| formula | symmetry | case | method | remark | result | measured |
|---|---|---|---|---|---|---|
| BaTiO3 | Amm2 | - | PET-MAD-S 1.6 (machine-learned potential) | - | volume per atom 13.0 Å³ per atom | volume 12.87 Å³/atom (diffraction) |
| PbSnCl$_{6}$ | R3, #146 | - | PBE+D3(BJ) | - | volume per atom 29.4 Å³ per atom | - |
| delta′-NbN | - | +0.8% biaxial strain in the (0001) plane | PBE | - | strain perpendicular to the (0001) plane -0.397 % | - |
| CoAl | P-3m1 | on the lattice of CoFe | PBE | - | net magnetic moment μ 0.00 μ_B/atom | - |
| Ga3TeSeS | - | sheet, +0.75% biaxial strain in its plane | PBE | - | computed smallest direct gap 1.722 eV | - |
| PdNiGeSi | Pm, #6 | - | LDA | - | density of states N(E) averaged over approximately E$_{F}$ ± 0.4 eV 0.292 states/eV per atom | - |
| HfZrGe$_{2}$O$_{8}$ | I-4, #82 | -1% biaxial strain in the (001) plane | MACE-MPA-0+D3(BJ) (machine-learned potential) | - | E$_{strained}$ − E$_{unstrained}$ 2.833 meV/atom; direction-averaged in-plane stress σ$_{ip}$ (positive for tension) -4.358 GPa | - |
| YErCoGe$_{2}$ | C2/m, #12 | - | PBE | - | volume per atom 19.6 Å³ per atom | - |
| PbS | Cmcm | on the lattice of SnS | rev-vdW-DF2 | doubtful | hole effective mass (harmonic mean over directions) 0.241 m_0 | unstrained PbS (halite, Fm-3m): hole mass 0.1 m_e (density-of-states) |
| MnFePd$_{2}$ | P4/mmm, #123 | - | PBE | not the ground state; doubtful | spin polarization P close to the Fermi level -69.75 % | - |
| In$_{2}$Ga$_{2}$As$_{3}$Bi | P3m1, #156 | - | vdW-DF-cx | - | density of states N(E) averaged over approximately E$_{F}$ ± 0.2 eV 0.104 states/eV per atom | - |
| PdNi7Ge7Si | Pm | +0.8% biaxial strain in the (001) plane | PBE | - | volume per atom 14.0 Å³ per atom | - |
| Zr2CSe MAX phase | P63/mmc | - | SevenNet-0 (machine-learned potential) | - | lowest zone-center optical phonon frequency (negative if imaginary) 61.07 1/cm | - |
| SnGeO3 | C2/m | +1.5% biaxial strain in the (001) plane, other dimensions held | rev-vdW-DF2 | - | hole effective mass (harmonic mean over directions) 0.517 m_0; E$_{strained}$ − E$_{unstrained}$ 3.299 meV/atom; direction-averaged in-plane stress σ$_{ip}$ (positive for tension) 2.871 GPa | - |
| MgZnO$_{2}$ | Pmmn, #59 | - | HSE06@PBE | - | computed smallest direct gap 3.790 eV | MgZnO2 (alloy, P63mc): band gap 4.5 eV (film) |
| TiS$_{2}$ | P-3m1, #164 | +2.25% uniaxial strain along [11-20] | PBE+D3(BJ) | - | volume per atom 18.2 Å³ per atom | unstrained TiS2 (P-3m1): volume 18.96 Å³/atom (diffraction) |
| CaSrSn$_{2}$O$_{6}$ | P4/mmm, #123 | - | PBEsol | - | computed smallest direct gap 2.432 eV | - |
| GaZn | P4/mmm, #123 | - | LDA | doubtful | average electron speed at the Fermi level 12.99 10⁵ m/s | - |
| MnCoPt3Ni3 | P-4m2 | - | LDA | - | density of states N(E) averaged over approximately E$_{F}$ ± 0.2 eV 1.300 states/eV per atom; spin polarization P close to the Fermi level -36.01 %; max. atomic spin moment m$_{s}$ 3.235 μB | - |
| Al3PAsSb | Cm | - | GW (G0W0@PBE) | - | computed smallest direct gap 1.617 eV | - |
| Cu$_{2}$PbO$_{2}$ | C2/c, #15 | -0.75% biaxial strain in the (010) plane | SevenNet-0 (machine-learned potential) | - | volume per atom 15.4 Å³ per atom | unstrained Cu2PbO2 (C2/c): volume 15.08 Å³/atom (diffraction) |
| CdCo$_{3}$O$_{4}$ | P3m1, #156 | - | PET-OMat-S (machine-learned potential) | - | volume per atom 13.4 Å³ per atom | - |
| AuAg$_{8}$In$_{2}$Sb | Amm2, #38 | -1.6% biaxial strain in the (001) plane | PBEsol | - | density of states N(E) averaged over approximately E$_{F}$ ± 0.4 eV 0.291 states/eV per atom; E$_{strained}$ − E$_{unstrained}$ 3.881 meV/atom; direction-averaged in-plane stress σ$_{ip}$ (positive for tension) -2.170 GPa | - |
| MoIr | R-3m, #166 | - | MACE-MPA-0 (machine-learned potential) | - | elastic stiffness coefficient c$_{44}$ 141.5 GPa; VRH Poisson's ratio 0.299; longitudinal wave speed c$_{L}$ in a polycrystal 5.522 km/s; polycrystalline shear wave velocity 2.956 km/s; Debye temperature derived from elastic moduli 398.5 K | - |
| Cs$_{2}$CuBiF$_{6}$ | Fm-3m, #225 | - | HSE06 | - | computed smallest direct gap 3.094 eV | - |
| WS2 | - | sheet | optB86b-vdW | - | computed E$_{g}$ 1.90 eV | - |
| Sn2Ge2Se5S3 | - | sheet, -1.2% biaxial strain in its plane | LDA | doubtful | conduction band minimum below the vacuum level 5.85 eV | - |
| GaAl3N4 | P3m1 | -1.5% biaxial strain in the (0001) plane, other dimensions held | PBEsol | - | average distance from each atom to its closest neighbor 1.882 angstrom; d$_{min}$(Al–first shell) 1.876 angstrom; longest Al–X distance (X = first-shell neighbor) 1.888 angstrom | - |
| Ba2La2CdO6 | I4/mmm | - | PBEsol | - | volumetric mass density 6.279 g cm⁻³; average distance from each atom to its closest neighbor 2.255 angstrom; lattice parameter along the a axis 4.058 angstrom; lattice parameter c 24.44 angstrom; mean distance between the cadmium site and the 4 closest atoms 2.029 angstrom | - |
| Sn$_{5}$Ge | Cm, #8 | +3.6% biaxial strain in the (010) plane | PBEsol | - | longest Ge–X distance (X = first-shell neighbor) 2.760 angstrom; strain perpendicular to the (010) plane -3.454 % | - |
| Ga$_{2}$AlAs$_{3}$ | Imm2, #44 | +1.6% uniaxial strain along [010] | r2SCAN | - | volume per atom 23.1 Å³ per atom | - |
| Y$_{2}$CH$_{2}$ | I-4m2, #119 | - | PET-OMAD-S (machine-learned potential) | - | formation energy from the elements -0.18 eV/atom | - |